Computed values

With rev-vdW-DF2, we obtain for Hf2ZrSe4Te2 [C2/m] a volume of 27.4 Å³ per atom.
Calculations on a sheet of magnesium lead iodide MgPb3I8 [P2/m] (1-layer) with PBEsol+D3 yield a hole mass (harmonic mean over directions) of 1.422 m_e.
With DFT (PBEsol), we obtain for Ta3Ge5Si [C2] a volume of 15.6 Å³ per atom.
Calculations on intermetallic KAg [P4/mmm] with PW91 (remark: doubtful: it includes the strain energy of another functional's geometry) yield an energy of mixing from K and Ag in the Fm-3m structure of 68.81 meV/atom.
With MACE-MPA-0+D3(BJ) (machine-learned potential), we obtain for a sheet of B6P5N a mean in-plane Young's modulus of the sheet of 99.66 N/m.
With DFT (PBE), we obtain for Ge5Si3 [P3m1] a lattice constant a of 3.975 Å, a lattice constant c of 13.06 Å, a density of 4.156 g/cm³, a mean distance to the nearest neighbour of 2.427 Å and a mean distance from Ge to its 4 nearest neighbours of 2.444 Å.
With PET-OMAD-S (machine-learned potential), we obtain for the (100) surface plane of intermetallic RuCuAl4 [I422] (d_slab = 11.9 Å) a surface energy of 1.82 J/m².
With r2SCAN meta-GGA, we obtain for Hf substituting for Ta (site 1 of 3) in Zr2Ta5C7 [P-1] (1 in 10) a density of states within about 0.4 eV of the Fermi level of 0.274 states/eV per atom.
With r²SCAN+D4, we obtain for the (100) surface of Al2BN3 [Cmc21] (13.4 Å film) an electron affinity of 1.67 eV.
With DFT (PBE), we obtain for Cu a volume of 12.0 Å³ per atom. Measurements on it find a volume of 11.81 Å³/atom (diffraction).
Calculations on neutral antisite Ga on the Al sublattice (next to 10 Al and 2 Ga) in intermetallic GaAl6 [C2/m] (35-atom host supercell, Al-rich regime) with MACE-MPA-0 (machine-learned potential) yield a formation energy of 0.00 eV.
Calculations on a neutral Cu vacancy in SrCuSb [P63/mmc] (24-atom cell, from the pure elements) with r2SCAN meta-GGA (remark: doubtful: it includes the strain energy of another functional's geometry) yield a formation energy of 0.24 eV.
Calculations on the (11-20) surface of Li4AgCuSb2 [R3m] (4.6 Å film) with vdW-DF-C09 yield an ionization energy of 3.17 eV.
With AM05, we obtain for the (11-20) surface plane of Cd4S3Te [R-3m] (d_slab = 9.7 Å) (remark: doubtful: it includes the strain energy of another functional's geometry) a surface energy of 0.59 J/m².
Calculations on 1T-TiSSe [P3m1] with DFT-LDA yield a density of states within about 0.2 eV of the Fermi level of 0.274 states/eV per atom and a mean Fermi velocity of 3.930 10⁵ m/s.
With PBE+D3(BJ), we obtain for a neutral Mo vacancy in WMoS2Se2 [P-6m2] (supercell size: 24 atoms) a mean outward shift of the defect site's first shell of neighbours of 0.014 Å and a largest shift of a host atom of 0.045 Å.
With rev-vdW-DF2, we obtain for Ge2PbC3 [P3m1] a density of states within about 0.2 eV of the Fermi level of 0.181 states/eV per atom.
With vdW-DF-cx, we obtain for the (10-10) surface of MgZnSe2 [P63mc] (7.1 Å film) an electron affinity of 4.20 eV.
With DFT (PBEsol), we obtain for Sr4Zr2SnPbO12 [P4/m] (remark: doubtful) a hole mass (harmonic mean over directions) of 2.543 m_e.
Calculations on Al3BiO6 [R3] with DFT (PBE) yield a calculated band gap of 2.73 eV.
With DFT (PBEsol), we obtain for the (11-20) surface plane of indium gallium arsenide In2GaAs3 [P3m1] (d_slab = 4.2 Å) a surface energy of 0.46 J/m².
Calculations on the thallium oxide Tl2O [R-3m] with DFT-LDA yield a volume of 21.6 Å³ per atom. Experimentally, it has a volume of 22.51 Å³/atom (diffraction).
Calculations on the (100) surface of C54 TiSi2 [Fddd] (4.8 Å film) with DFT (PBEsol) yield a work function of 3.95 eV. When TiSi2 (Fddd) is measured, the work function is 3.95 eV.
Calculations on intermetallic Fe5Ni2 [C2/m] with DFT (PBE) yield a magnetic moment of 1.93 μB per atom.